DFT results

the (10-10) Y3Au5 surface (P-62m) (18.9-Å-thick slab) was studied in r²SCAN+SOC, where its density of states within about 0.2 eV of the Fermi energy equals 0.629 states/eV per atom.

The (010) surface of MoRhP (Pnma) (7.8 Å film) was studied in r²SCAN+rVV10, where its vacuum work function equals 4.8 eV.

Within PET-MAD-S 1.6 (machine-learned potential), the (110) MgTiZn2 surface (Fm-3m) (11.1-Å-thick slab) is found to have a surface energy γ of 1.2 J m⁻².

Within r2SCAN meta-GGA, the O_i^{0} defect in ordered Mg0.375Zn0.625S0.625Te0.375 (P3m1) (48-atom supercell) is found to have a largest displacement of a host atom of 0.542 Å.

Within HSE06 hybrid DFT, the (110) ZrMnRh2 surface (Fm-3m) (4.4-Å-thick slab) is found to have a density of states within about 0.2 eV of the Fermi energy of 0.354 states/eV per atom, a spin polarisation of the electronic states near the Fermi level of -2.75 % and a largest atomic spin magnetic moment of 4.393 μB.

Within vdW-DF2, P substituting for O (site 7 of 7) in CsHS2O7 (P-1) (1 in 28) is found to have a calculated highest occupied to lowest unoccupied eigenvalue gap of 1.338 eV.

Within r2SCAN meta-GGA, La2Ir4InAs3 (P-4m2) is found to have a density of states within about 0.4 eV of the Fermi energy of 0.462 states/eV per atom.

Within r2SCAN meta-GGA, L10 NiPt is found to have a net spin magnetization integrated over the cell of 20.84 μB and a largest atomic spin magnetic moment of 0.961 μB. In experiments on Ni0.5Pt0.5 (alloy, Fm-3m), the ordered moment is 0.28 μB (for Ni, magnetic diffuse neutron scattering).

The Va_In^{0} defect (site 2 of 8) in ordered InAs0.375Sb0.625 (R3m) (48-atom supercell) was studied in HSE06 hybrid DFT (remark: doubtful), where its net spin magnetization integrated over the cell equals 1.001 μB.

Within HSE06 hybrid DFT, Ba substituting for La in LaPd4Al (Cmmm) (1 in 6) is found to have a density of states within about 0.4 eV of the Fermi energy of 0.260 states/eV per atom.

ordered AgInTe0.5Se1.5 (C2) was studied in HSE06 hybrid DFT, where its V/N equals 30 Å^3/atom.

Within HSE06+D3(BJ), the Va_Se^{0} defect (site 2 of 6) in ordered Hf0.25Zr0.75Se1.5Te0.5 (P3m1) (36 atoms per supercell, pure elements as reference) (remark: doubtful: it includes the strain energy of another functional's geometry) is found to have an E_f of 4.6 eV.

Sc4Co2Cu (R-3m) was studied in r2SCAN meta-GGA, where its V/N equals 17 Å^3/atom.

Within DFT (PBEsol), TiAlBrCl5 (P1) is found to have a density of states within about 0.4 eV of the Fermi energy of 0.443 states/eV per atom, a spin polarisation of the electronic states near the Fermi level of 93.77 % and a largest atomic spin magnetic moment of 0.813 μB.

the (10-10) SnAs surface (P63/mmc) (10.3-Å-thick slab) was studied in r²SCAN+D3(BJ) (remark: doubtful), where its density of states within about 0.2 eV of the Fermi energy equals 0.393 states/eV per atom.

Within DFT (PBEsol), the (100) Sr2SnS3 surface (C2/c) (12.6-Å-thick slab) is found to have a surface energy γ of 0.8 J m⁻².

Al substituting for Ge in BaPt4Ge12 (Im-3) (4.17% Al) was studied in r2SCAN meta-GGA, where its cell length a equals 8.735 Å, its average of the 4 shortest interatomic distances from the doping site equals 2.582 Å and its volume change per atom equals 0.589 %.

SrZnRhSn2 (P4/nmm) was studied in MACE-MPA-0 (machine-learned potential), where its bulk elastic modulus equals 57 GPa.

the (100) BeCd3S4 surface (I-42m) (11.2-Å-thick slab) was studied in DFT (PBEsol), where its surface energy γ equals 1.1 J m⁻².

Within r2SCAN meta-GGA, TlIn7Te4 (Cm) (remark: doubtful: it includes the strain energy of another functional's geometry) is found to have a formation enthalpy of -0.3 eV per atom.

Within r²SCAN+SOC, Cu5Si2S7 (P1) is found to have a density of states within about 0.4 eV of the Fermi energy of 0.432 states/eV per atom.

Within r2SCAN meta-GGA, the Ta_Ti defect in Ti2CoPd (P4/mmm) (1/16 substitution) (remark: doubtful) is found to have a substitution energy E_sub of 0.5 eV.

Within r2SCAN meta-GGA, Cu substituting for Si (site 2 of 3) in orthorhombic BaSi2 (Pnma) (1 in 16) is found to have a cell length a of 8.783 Å, a unit-cell parameter b of 6.763 Å, a unit cell dimension c of 11.82 Å, an average of the 3 shortest interatomic distances from the doping site of 2.452 Å and a volume change per atom of -1.000 %.

Within r²SCAN+rVV10, the (111) Fe3As surface (Pm-3m) (4.1-Å-thick slab) (remark: doubtful) is found to have a vacuum work function of 4.5 eV.